Crystal  Space group  System  experiment  Theory  Computed energy band gap [eV]
cubic Ba₃SrTe₄ (barium strontium telluride)  No. 221  -  -  HSE06@PBE  2.18
Janus SnSSe  P3m1  at 2 GPa  SnSSe (alloy, P-3m1): band gap = 1.59 eV (nanostructure, diffuse reflectance)  r²SCAN+rVV10  0.80